DFT results

Compound, Space group, System, lab value, Functional, Remark, Result
NV, "P6_3/mmc, no. 194", -, "NV (Fm-3m): volume 8.82 Å³/atom (293 K, diffraction)", LDA, -, volume 8 Å³/atom
Cl6TeTl2, "Fm-3m, no. 225", "[001] axis strained by +2%, remaining dimensions unchanged", -, PBE, -, electron effective mass 0.46 m_e
BaO6SrZr2, "P4/mmm, no. 123", "(001) biaxial strain, ε_∥ = +3.6%, ε_⊥ = 0", -, r2SCAN, -, electron effective mass 0.55 m_e
FeK2O6Se2, "R-3m, no. 166", -, -, PBE+U, -, lattice constant a 5.676 Å; lattice constant c 18.84 Å
Al2In3P5, "I-4m2, no. 119", "(001) biaxial strain, ε_∥ = +2%, ε_⊥ = 0", -, PBEsol, -, "hole mass (harmonic mean over directions) 0.215 m_e; energy relative to the unstrained cell 9.129 meV/atom; mean in-plane stress, positive in tension 3.039 GPa"
CuF, "P6_3mc, no. 186", -, -, PBE, -, lowest optical phonon at the zone centre (negative if imaginary) -59.01 cm⁻¹
HgMg2O4Zn, "Imm2, no. 44", -, -, PBEsol, doubtful: it includes the strain energy of another functional's geometry, formation energy -1.6 eV/atom
covellite CuS, P63/mmc, at 2.5 GPa, CuS (P63/mmc) at ambient pressure: volume 16.97 Å³/atom (diffraction), SevenNet-l3i5 (machine-learned potential), -, volume 17 Å³/atom
As2Ga3P, "Cm, no. 8", "ordered, space group Cm", -, PBEsol, -, volume 22 Å³/atom
CN4Ti5, "I4/m, no. 87", -, -, PBE, doubtful: it includes the strain energy of another functional's geometry, formation energy -1.6 eV/atom
monoclinic C5Nb6, -, -, -, PBEsol, -, density of states within about 0.4 eV of the Fermi level 0.344 states/eV per atom
RuNi3Si8, Cmmm, -, -, PET-OMat-S (machine-learned potential), -, formation energy -0.4 eV/atom
O2Ti, "P3_121, no. 152", in the SnO2 lattice, "unstrained O2Ti (orthorhombic): refractive index 2.586 (293 K); unstrained O2Ti (rutile, P42/mnm): electronic permittivity 7 (single crystal, direction not clearly stated), size of the birefringence 0.279 (single crystal, at 650 nm)", PBE, -, lowest optical phonon at the zone centre (negative if imaginary) 88.26 cm⁻¹; mean electronic relative permittivity 3.791; long-wavelength refractive index (mean over directions) 1.947; birefringence (extraordinary less ordinary index) 0.111
Ni3Cu3Sn2, R3m, at 20 GPa, -, PBEsol, -, volume 12 Å³/atom
cubic BaFeO3, Pm-3m, no spin, "BaFeO3 (R3m): volume 13.08 Å³/atom (293 K, diffraction)", BLYP, -, volume 13 Å³/atom
cubic perovskite F3KMn, -, -, "ordered moment 5 μB (perovskite, for Mn)", WC, -, largest spin moment on one atom 4.291 μB
TaPbSe2, P-6m2, -2% uniaxial strain along [11-20], -, PET-MAD-S 1.6 (machine-learned potential), -, "energy relative to the unstrained cell 3.141 meV/atom; uniaxial stress, positive in tension -2.069 GPa"
AsNaSTe, "Pmm2, no. 25", -, -, PET-OMAD-S (machine-learned potential), without LO-TO splitting, highest zone-center phonon 331 cm-1
wurtzite CdS, -, (0001)-plane biaxial strain: +1.5%, unstrained CdS (P63mc): band gap 2.4 eV (bulk), HSE06, -, calculated smallest direct gap 2.087 eV
N3PZr, "Amm2, no. 38", -, -, GLLB-SC, doubtful, hole mass (harmonic mean over directions) 0.925 m_e
GeN8Si5, "Pm, no. 6", "(001) biaxial strain, ε_∥ = +3%, ε_⊥ = 0", -, r2SCAN, -, calculated band gap 4.1 eV
w-BN, P63mc, -1% biaxial strain in the (11-20) plane, "BN (hexagonal layered, P63/mmc): smallest direct gap 6.36 eV (film, 300 K, photocurrent excitation spectroscopy)", PW91, -, calculated smallest direct gap 8.289 eV
InSc2N3, P3m1, -, -, GW (G₀W₀@PBE), -, calculated smallest direct gap 2.567 eV
AlW2, "Fmmm, no. 69", -, -, MACE-MPA-0 (machine-learned potential), -, shear modulus (Hill average) 83.17 GPa; Young's modulus (Hill average) 223.1 GPa; Poisson's ratio (Hill average) 0.342; longitudinal speed of sound in a polycrystal 4.943 km/s; transverse speed of sound in a polycrystal 2.425 km/s; elastic Debye temperature 325.6 K
O4SiTi, "C2/m, no. 12", -1.5% uniaxial deformation along [010], -, PBEsol, doubtful, electron effective mass 5.47 m_e
Ba2LaNbO6, "C2/m, no. 12", +3% uniaxial deformation along [001], -, PBE, -, calculated smallest direct gap 3.151 eV
ZrNbCN, P4/mmm, -, -, PBE, -, calculated band gap 0.0 eV
VGeSi, I4mm, -, -, PBE, -, density 6.038 g/cm³; mean distance to the nearest neighbour 2.608 Å; lattice constant a 3.218 Å; lattice constant c 8.055 Å; mean distance from the V site to its 10 nearest neighbours 2.644 Å
matlockite-type BaFCl, P4/nmm, -, volume 23.25 Å³/atom (diffraction), r2SCAN, -, volume 24 Å³/atom
Al5GaN8Y2, "P4/mmm, no. 123", -, -, PET-OMat-S (machine-learned potential), -, volume 11 Å³/atom
Li2GaAlO4, C2/m, +1% biaxial strain in the (001) plane, -, PBE, -, volume 9 Å³/atom
IrO8Ta3, "P2/m, no. 10", -, -, PBE, -, formation energy -2.2 eV/atom